DFT results

ZnPtF6 (zinc platinum fluoride) in R-3 by HSE06 hybrid DFT => theoretical min. direct gap 4.36 eV
Sc4HfN4 (scandium hafnium nitride) in I4/m by r2SCAN+rVV10 => theoretical energy gap 0.00 eV
Ba8TaNb15O48 in Cm by r2SCANh => volume 13.9 Å³ per atom
Li3ScO3 (lithium scandium oxide) in R-3, oxygen vacancy (V_O) by the study of a defect (r2SCAN, against HSE06's band edges) => O vacancy formation energy under O-poor conditions with the Fermi level at mid-gap 0.50 eV
Ra8HfTi7O24 (radium hafnium titanium oxide) in I4mm by r2SCAN meta-GGA => density ρ 8.04 g/cc, ΔE vs. competing phases 9 meV per atom, energy of cohesion 6.29 eV atom⁻¹
Ba2YCu3O7 in Pmmm by r2SCAN+rVV10 => theoretical energy gap 0.00 eV
LaInO (lanthanum indium oxide) in P4/nmm by r2SCAN meta-GGA => density ρ 6.25 g/cc, ΔE vs. competing phases 23 meV per atom, energy of cohesion 5.34 eV atom⁻¹, total density of states (TDOS) at EF 0.48 per eV per atom
BaPd3Cu2 intermetallic in P6/mmm, (10-11)-oriented surface by GGA-PBEsol => surface formation energy 1.43 J m⁻²
MnFe4Ga intermetallic in P3m1 by r2SCAN meta-GGA => formation enthalpy -0.05 eV atom⁻¹
Cd1 O6 Sb2 in P-31m by r2SCAN meta-GGA => formation enthalpy -1.53 eV atom⁻¹
Ge1 Na1 O5 Ta1 in C2/c by r2SCAN meta-GGA => volume 12.8 Å³ per atom; vs experimental value: volume 12.88 Å³/atom (295 K, diffraction)
PbS in Cmcm by HSE06 hybrid DFT => theoretical energy gap 1.61 eV; vs experimental value: PbS (NaCl type, Fm-3m): band gap 0.42 eV
Fe1 La16 O16 S8 Se3 in Cm by r2SCAN meta-GGA => theoretical energy gap 0.64 eV
silicon nitride imide in Cmc2_1 by derived from HSE06, and from the study of self-trapping (r2SCAN+rVV10, with the carrier's self-interaction removed), with any spin-orbit correction => theoretical Eg (incl. any SOC shift) − STH level depth 5.67 eV
Ca2 Ge3 O8 in C2/m by HSE06 hybrid DFT => theoretical energy gap 5.02 eV
Ba2GaSnN (barium gallium tin nitride) in P2_1/m by HSE06 hybrid DFT => theoretical min. direct gap 0.64 eV, theoretical energy gap including spin-orbit interaction 0.10 eV
aluminum monosulfide in R3m, nickel interstitial (Ni_i) by the study of a defect (r2SCAN+rVV10, against HSE06's band edges) => ΔHf of the defect at EF = E_VBM + Eg/2 in its most favorable growth limit 1.69 eV, ΔEf of the interstitial (EF at mid-gap, μ of the pure element) 0.08 eV
ScMg3Au2 intermetallic in Pmc2_1, (121)-oriented surface by r2SCAN meta-GGA => surface formation energy 1.07 J m⁻²
Sc8CoZn2 intermetallic in C2/m by r2SCAN meta-GGA => formation enthalpy -0.19 eV atom⁻¹
Hf5O2N5 in C2/m, neutral N vacancy by r2SCAN meta-GGA => change in total cell magnetization due to one vacancy 0.00 μB
CuHg2GaTe4 (copper mercury gallium telluride) in Pmn2_1 by r2SCAN+rVV10 => density ρ 7.08 g/cc, ΔE vs. competing phases 15 meV per atom, energy of cohesion 2.54 eV atom⁻¹
SrCd3O4 (strontium cadmium oxide) in Cmmm by HSE06 hybrid DFT => theoretical min. direct gap 1.43 eV, theoretical energy gap including spin-orbit interaction 1.43 eV, density ρ 7.29 g/cc, ΔE vs. competing phases 20 meV per atom
Sm3Ga5O12 garnet, (100)-oriented surface by r2SCAN meta-GGA (remark: may be polar) => surface formation energy 1.65 J m⁻²
BaIn2Te4 (barium indium telluride) in Cccm by r2SCAN+rVV10 => density ρ 5.51 g/cc, ΔE vs. competing phases -56 meV per atom, energy of cohesion 3.46 eV atom⁻¹